Simulation summary

PET-OMat-S+D3(BJ) (machine-learned potential) run on BiSbTe3 (R3m, #160) finished: mean atomic volume = 32.9 Å^3/atom
PBE+D3 run on Cd3ZnS2Se2 (11-20) surface (R3m, #160), t_film = 4.1 Å finished: IP = 5.94 eV
DFT (PBE) run on RuNiAl3 (110) surface (I4mm, #107), t_film = 8.6 Å finished: work function φ = 4.58 eV
DFT (PBE) run on rock-salt titanium carbide finished: mean atomic volume = 10.2 Å^3/atom [expt.: volume = 10.13 Å³/atom (diffraction)]
DFT (PBE) run on AgAlSSe (010) surface (Cc, #9), t_film = 4.2 Å finished: γ_surf = 0.27 J/m^2
DFT (PBEsol) run on HfZrP2ICl, ultrathin sheet finished: E_form = -0.98 eV atom⁻¹
r2SCAN meta-GGA run on Li2AuGa (110) surface (F-43m, #216), t_film = 6.5 Å finished: γ_surf = 0.93 J/m^2
PET-OMat-S (machine-learned potential) run on lanthanum copper oxysulfide (P4/nmm, #129), Sb-on-S substitution, 1-in-8 replacement finished: energy of substitution = 2.07 eV